Calculated properties

| formula | space group | system | expt. | functional | cell volume per atom [Å³ per atom] |
|---|---|---|---|---|---|
| Na₂SnCSiO₇ | P2₁/m, monoclinic | - | - | SevenNet-0 (machine-learned potential) | 13.8 |
| PbIrPAs | P3m1, trigonal | biaxial ε∥ = +2%, (0001) plane | - | r2SCAN | 25.7 |
| yttrium niobate (YNbO₄) | P-4m2, tetragonal | - | YNbO4 (C2/c): volume = 12.36 Å³/atom (diffraction) | MACE-MPA-0 (machine-learned potential) | 11.8 |
| 4H-SiC | P63mc | +1.5% biaxial strain in the (0001) plane | unstrained SiC (R3m): volume = 10.36 Å³/atom (diffraction) | SevenNet-0 (machine-learned potential) | 10.7 |
| LaCu₂In | Fm-3m, cubic | [111] axis strained uniaxially by -1.5% | unstrained LaCu2In (Fm-3m): volume = 20.14 Å³/atom (diffraction) | PBEsol | 19.4 |
| HfTaMoC3 | P-3m1 | -0.75% uniaxial strain along [11-20] | - | PBEsol | 11.1 |
| GeBiSb3Te7 | P3m1 | -1.2% biaxial strain in the (0001) plane | - | rev-vdW-DF2 | 31.7 |
| niobium phosphide (NbP) | P-6m2, hexagonal | - | - | PBE | 16.0 |
| CuPt-ordered In₀.₅Ga₀.₅Sb | - | - | - | SevenNet-0 (machine-learned potential) | 33.3 |
| ordered Sb₂Se₀.₅Te₂.₅ | C2/m, monoclinic | [100] axis strained uniaxially by -0.5% | - | LDA | 30.0 |
| ordered Ti₂In₀.₅Al₀.₅O | P-6m2, hexagonal | biaxial ε∥ = +0.8%, (10-10) plane | - | CHGNet 0.3.0 (machine-learned potential) | 14.2 |
| RuRh | P-6m2 | - | - | PBEsol | 13.4 |
| Sn₃S₂Se | C2/m, monoclinic | atomic ordering with Immm symmetry | - | PBEsol | 24.4 |
| bcc ruthenium | - | - | Ru (P63/mmc): volume = 13.55 Å³/atom (diffraction) | r2SCAN | 14.0 |
| ordered PbZr₀.₆Ti₀.₄O₃ | Cm, monoclinic | - | - | PBEsol | 13.6 |
| HfTiSi4 | Amm2 | -1% biaxial strain in the (010) plane | - | PET-OMAD-S (machine-learned potential) | 14.7 |
| HfTa₄NbC₆ | P3m1, trigonal | - | - | optB88-vdW | 11.5 |
| NbAlN2 | P-3m1 | +2.4% biaxial strain in the (0001) plane | - | PBE | 10.2 |
| rosiaite (lead metaantimonate) | - | under 6 GPa pressure | PbSb2O6 (P-31m) at ambient pressure: volume = 14.49 Å³/atom (diffraction) | SevenNet-l3i5 (machine-learned potential) | 14.3 |
| Mn₂FeGe | Ama2, orthorhombic | - | - | SevenNet-0 (machine-learned potential) | 11.8 |
| LaBiGa₂O₆ | I-42m, tetragonal | - | - | PBE | 12.0 |
| Fe₄Co₃Ni | I4/mmm, tetragonal | biaxial ε∥ = +2.4%, (100) plane | - | PBE | 11.9 |
| LaNdCuO₄ | I4mm, tetragonal | [110] axis strained uniaxially by -2.4% | - | PBE | 13.8 |
| BaCuTeF | P4/nmm | - | - | PET-MAD-S 1.6 (machine-learned potential) | 22.9 |
| Sn4Ge2Se3Te3 | P2/m | - | - | LDA | 26.5 |
| ordered Cd₀.₃₇₅Zn₀.₆₂₅S₀.₆₂₅Se₀.₃₇₅ | Cm, monoclinic | [010] axis strained uniaxially by +0.8% | - | PBE | 23.6 |
| ordered Al₂BiAs₀.₅Sb₀.₅ | P-42m, tetragonal | - | - | rSCAN | 29.1 |
| vanadyl molybdate (VMoO₅) | I4mm, tetragonal | - | VMoO5 (P4/n): volume = 13.30 Å³/atom (diffraction) | MACE-MPA-0 (machine-learned potential) | 17.3 |
| SnGeO4 | Cmmm | +0.5% biaxial strain in the (001) plane | - | PET-MAD-S 1.6 (machine-learned potential) | 10.8 |
| ordered Ge₀.₅Si₂Sn₀.₅C₂ | Imm2, orthorhombic | biaxial ε∥ = -2%, (001) plane | - | MACE-MPA-0 (machine-learned potential) | 12.8 |
| Ca3ZnF8 | Cmmm | - | - | PET-MAD-S 1.6 (machine-learned potential) | 12.6 |
| wurtzite zinc oxide | P6₃mc, hexagonal | biaxial ε∥ = -1.5%, (0001) plane | unstrained ZnO (P63mc): volume = 11.90 Å³/atom (293 K, diffraction) | PBEsol | 11.6 |